Computed values

crystal & space group & system & theory & remark & theoretical direct gap E$_{g}$,dir [eV] & measured \\
\hline
WMo$_{3}$Se$_{2}$Te$_{6}$ & P3m1 & under biaxial strain of +2.4% in the (0001) plane & r2SCAN+rVV10 & doubtful: the gap is so narrow that the bands may be crossed or inverted & 0.185 & - \\
zinc-blende ZnS & F-43m & +1% uniaxial strain along [110] & WC & - & 2.223 & unstrained ZnS (zinc blende, F-43m): band gap 3.68 eV (direct, bulk) \\
HfSi$_{5}$N$_{8}$ & R-3m & lattice fixed to that of GeSi$_{5}$N$_{8}$ & PBE0@PBE & - & 3.874 & - \\
high-temperature clinoenstatite (MgSiO3) & C2/c & on the lattice of MgGeO3 & LDA & - & 3.935 & unstrained MgSiO3 (enstatite, Pbca): band gap 8.8 eV (300 K, normal-incidence specular reflectance) \\
alpha-silver aluminum oxide & - & - & GW (G0W0@PBEsol) & - & 2.833 & - \\
BeZnSe$_{2}$ & P3m1 & - & TASK & - & 3.919 & - \\
AlP & F-43m & on the lattice of AlAs & HSE06@PBE & - & 3.113 & unstrained AlP (F-43m): smallest direct gap 3.62 eV (experimental value from Madelung's handbook) \\
cubic rubidium lead triiodide & Pm-3m & - & PBEsol0 & - & 2.544 & - \\
zinc metatitanate & Imma & - & PBE & - & 1.973 & ZnTiO3 (R-3): band gap 3.06 eV \\
ordered Rb$_{0.5}$Li$_{0.5}$S & P3m1 & - & GW (G0W0@PBE) & - & 3.107 & - \\
Mg$_{3}$CdZn$_{4}$O$_{8}$ & Pm & - & HSE06@PBE & - & 3.139 & - \\
Ga2SeS & P63mc & +2% uniaxial strain along [1-100] & HSE06@PBE & - & 1.785 & - \\